Simulation summary

When unstrained Ca3SnO (Pm-3m) is measured, the volume is 22.59 Å³/atom (diffraction).
Task: estimate the r2SCAN result for inverse perovskite Ca<sub>3</sub>SnO (-1.5% biaxial strain in the (110) plane).
Answer: cell volume per atom 22.0 Å³ per atom

Task: estimate the HSE06+D3 result for C6H6IP [P21/m] (-2.4% uniaxial strain along [010]).
Answer: cell volume per atom 13.8 Å³ per atom

Task: estimate the r2SCAN result for orthorhombic MoRu<sub>4</sub>Co<sub>3</sub> [Cmm2] (at 3 GPa).
Answer: cell volume per atom 12.6 Å³ per atom

Task: estimate the PBEsol result for tetragonal Ir<sub>3</sub>Co<sub>4</sub>Rh [P4mm].
Answer: cell volume per atom 12.2 Å³ per atom

In experiments on C10H20N6NiO8S2 (P-1) at ambient pressure, the volume is 9.36 Å³/atom (293 K, diffraction).
Task: estimate the MACE-MPA-0+D3(BJ) (machine-learned potential) result for C10H20N6NiO8S2 [P-1] (at 2 GPa).
Answer: cell volume per atom 9.1 Å³ per atom

Task: estimate the r2SCAN result for cubic PtNi [P2<sub>1</sub>3].
Answer: cell volume per atom 13.6 Å³ per atom

Q: What does r2SCAN+D3(BJ) give for triclinic C<sub>3</sub>H<sub>7</sub>PO<sub>2</sub> [P-1]?
A: The cell volume per atom is 10.1 Å³ per atom.

Q: What does SevenNet-l3i5 (machine-learned potential) give for trigonal Mg<sub>2</sub>Y<sub>3</sub>Ga [P-3m1]?
A: The cell volume per atom is 25.5 Å³ per atom.

Q: What does PBEsol give for orthorhombic NaLi<sub>2</sub>Ba<sub>3</sub>SbBi<sub>2</sub> [Imm2]?
A: The cell volume per atom is 33.1 Å³ per atom.

As measured, unstrained ZnTe (P63mc) has a volume of 27.59 Å³/atom (diffraction).
Q: What does Stillinger-Weber (force field) give for wurtzite ZnTe [P63mc] (+3% biaxial strain in the (11-20) plane)?
A: The cell volume per atom is 29.3 Å³ per atom.

Task: estimate the r2SCAN result for orthorhombic Zr<sub>3</sub>Ge<sub>4</sub> [Cmcm] (+1% biaxial strain in the (100) plane).
Answer: cell volume per atom 19.0 Å³ per atom

Q: What does mBEEF give for Mo2Au [I4/mmm] (at 5 GPa)?
A: The cell volume per atom is 15.4 Å³ per atom.

Q: What does r2SCAN give for VFeCoNi [Pmmm] (remark: doubtful)?
A: The cell volume per atom is 11.3 Å³ per atom.

Q: What does WC give for Mg5ZnS4Te2 [P3m1]?
A: The cell volume per atom is 25.1 Å³ per atom.

Q: What does r2SCAN give for Cd2Hg3S2Te3 [Imm2] (at 6 GPa)?
A: The cell volume per atom is 23.4 Å³ per atom.

Task: estimate the SCAN result for cubic Co<sub>4</sub>N [Pm-3m].
Answer: cell volume per atom 10.1 Å³ per atom